First-principles data

When monoclinic V₃B₄ (C2/m) is calculated with DFT-HSE06, the density of states within about 0.4 eV of the Fermi level is 0.292 states/eV per atom.
When a neutral vacant tin site (VSn) in monoclinic SnSi₂N₄ (Cc) (28-atom supercell, elemental reference states) is calculated with DFT-HSE06 (remark: doubtful: it includes the strain energy of another functional's geometry), the formation energy is 7.4 eV.
We ran DFT-r2SCAN on rhombohedral La₂RuAlO₆ (R3̄) and found that its formation energy is -3.0 eV per atom.
We ran vdW-DF3-opt1 on tetragonal PtAg₃ (I4/mmm) (remark: doubtful: it includes the strain energy of another functional's geometry) and found that its formation energy is 0.0 eV per atom.
When rhombohedral PdNiF₂ (112̄0) (R3̄m) (7.1 Å slab) is calculated with DFT-HSE06, the magnetic moment is 0.4 μB per atom.
We ran DFT-PBEsol on phosphorus replacing carbon (PC) (next to 3 Si and 1 W) in monoclinic WSi₅C₆ (P2) (site fraction 1/12) and found that its substitution energy is 0.7 eV.
We ran DFT-PBEsol on P substituting for O (site 1 of 3) in Mg5ZnO6 (P-4m2) (1 in 12) and found that its net spin moment of the cell is 1 μB and its largest spin moment on one atom is 0.318 μB.
We ran DFT-r2SCAN on a neutral Te vacancy (next to 2 Zn) in Cd2SnZn2Te5 (Cm) (30-atom cell, from the pure elements) and found that its formation energy is 0.8 eV.
We ran DFT-r2SCAN on the (010) surface of Pd2PtGe2 (Cmc21) (13.6 Å film) and found that its work function is 4.6 eV.
When hexagonal LuScO₃ (P6₃/mmc) is calculated with DFT-r2SCAN, the hole mass (harmonic mean over directions) is 0.933 m_e.
When cubic SrMnO₃ is calculated with vdW-DF2, the density of states within about 0.4 eV of the Fermi level is 0.418 states/eV per atom, the spin polarisation near the Fermi level is 72.58 % and the largest spin moment on one atom is 2.522 μB. In experiments on it, the ordered moment is 2.6 μB (for Mn, 77 K, neutron diffraction).
We ran DFT-r2SCAN on monoclinic Fe₅Sn (0 1 0) (C2/m) (8.2 Å slab) and found that its work function is 4.5 eV.